{"formula": "Fr2RbBiF6", "sg": "Fm-3m", "xc": "N12", "atomic volume [Å³ per atom]": 24.0}
{"formula": "WTi3Si3Ge", "sg": "Pm", "xc": "HISS", "N(E) within ~0.2 eV of E_F [states/eV per atom]": 0.330}
{"formula": "intermetallic NiCuIn4", "sg": "P4/mmm", "xc": "hybrid DFT (HSE06)", "formation enthalpy [eV atom⁻¹]": -0.13}
{"formula": "D019 WIr3", "xc": "DFT (r2SCAN)", "room-temperature resistivity [micro-ohm cm]": 18.1}
{"formula": "potassium silver arsenide K3Ag3As2", "sg": "R-3m", "xc": "r2SCAN-L", "formation enthalpy [eV atom⁻¹]": -0.42}
{"formula": "intermetallic Mn3PdPt2Ni6", "sg": "C2/m", "xc": "AM05", "N(E) within ~0.4 eV of E_F [states/eV per atom]": 1.148, "spin polarisation near the Fermi level [%]": 7.74, "maximum local spin moment [μB]": 3.382}
{"formula": "barium strontium gold oxide Ba2SrAu3O6", "sg": "C2/m", "xc": "hybrid DFT (HSE06)", "remark": "doubtful: the cells may differ in a second way, such as a distortion that only some of them made, so their differences needn't come from the stated change", "N(E) within ~0.4 eV of E_F [states/eV per atom]": 0.733, "highest phonon frequency at q = 0 for the cell used in the calculation [cm-1]": 683.0, "formation energy referenced to the R-3m phases of BaAuO2 and SrAuO2 [meV atom⁻¹]": -13.87}
{"formula": "BaHSBr", "sg": "P63mc", "xc": "DFT-PBEsol", "theoretical lowest direct bandgap [eV]": 3.747}
{"formula": "potassium metagallate (KGaO2)", "sg": "P63/mmc", "xc": "SevenNet-l3i5 (machine-learned potential)", "formation enthalpy [eV atom⁻¹]": -1.66}
{"formula": "aluminum indium phosphide AlInP2", "sg": "Pmn21", "xc": "GW (G0W0 from PBEsol)", "theoretical band gap E_g [eV]": 2.16, "observed": "In0.5Al0.5P (zincblende random alloy, F-43m): smallest direct gap 2.6 eV (film, low-temperature optical absorption)"}
{"formula": "lanthanum nickel silicide LaNiSi", "sg": "Fdd2", "xc": "SCAN+rVV10", "atomic volume [Å³ per atom]": 20.0}
{"formula": "scandium aluminum fluoride ScAlF6", "sg": "Fm-3m", "xc": "DFT-PBEsol", "Hill shear modulus [GPa]": 55.13, "Young's modulus (Voigt–Reuss–Hill average) [GPa]": 141.9, "stiffness matrix element C11 [GPa]": 279.3, "stiffness matrix element C12 [GPa]": 26.84, "stiffness matrix element C44 [GPa]": 29.25}
{"formula": "Cd7HgSe8", "sg": "P3m1", "xc": "TM", "theoretical lowest direct bandgap [eV]": 0.442}
{"formula": "Sc2TiN", "sg": "Immm", "xc": "rev-vdW-DF2", "atomic volume [Å³ per atom]": 16.7}
{"formula": "Dy2CN2O2", "sg": "P-3m1", "xc": "DFT (r2SCAN)", "net spin moment [μB per atom]": 1.43}
{"formula": "indium monotelluride (InTe)", "sg": "C2/m", "case": "using the InSe cell parameters", "xc": "r2SCAN+D3(BJ)", "average distance from each atom to its closest neighbor [Å]": 2.727, "avg. NN distance at the Te site (3 neighbors) [Å]": 2.768}
{"formula": "CsKPdCl4", "sg": "Pmmm", "xc": "BEEF-vdW", "B_0 [GPa]": 11}
{"formula": "intermetallic TiAu4", "sg": "I4/m", "xc": "EAM (force field)", "remark": "without LO-TO splitting", "highest optical phonon frequency at Γ [cm-1]": 187}
{"formula": "intermetallic MgHfIrGa", "sg": "F-43m", "xc": "N12-SX", "theoretical band gap E_g [eV]": 0.00}
{"formula": "ZrSi3C4", "sg": "P-4m2", "xc": "DFT-PBEsol", "remark": "doubtful", "ε_∞ (isotropic average)": 10.68, "direction-averaged n(0)": 3.268}
{"formula": "ScVO4", "sg": "Cmcm", "xc": "PET-MAD-S 1.6+D3(BJ) (machine-learned potential)", "softest optical mode frequency at q = 0 (negative if unstable) [cm-1]": 134.7}
{"formula": "intermetallic SrLaGa2", "sg": "Amm2", "xc": "DFT-PBEsol", "Hill-averaged Poisson ratio": 0.271, "v_L (polycrystal) [km s⁻¹]": 3.591, "S-wave velocity of the polycrystalline material [km s⁻¹]": 2.011, "θ_D^el [K]": 219.0}
{"formula": "GaAlAsSb", "sg": "Pmm2", "case": "1.5 GPa", "xc": "DFT (r2SCAN)", "unit-cell parameter a [Å]": 4.154, "b-axis length [Å]": 4.157, "c-axis lattice parameter [Å]": 5.873, "volumetric mass density [g/cc]": 4.804, "average distance from each atom to its closest neighbor [Å]": 2.510, "d_min(As–first shell) [Å]": 2.475}
{"formula": "sodium zinc arsenide Na4ZnAs2", "sg": "R-3m", "case": "-2.4% equibiaxial strain in (0001)", "xc": "PET-MAD-S 1.6 (machine-learned potential)", "energy relative to the unstrained structure [meV atom⁻¹]": 4.933, "average in-plane normal stress (+ tensile, − compressive) [GPa]": -1.335}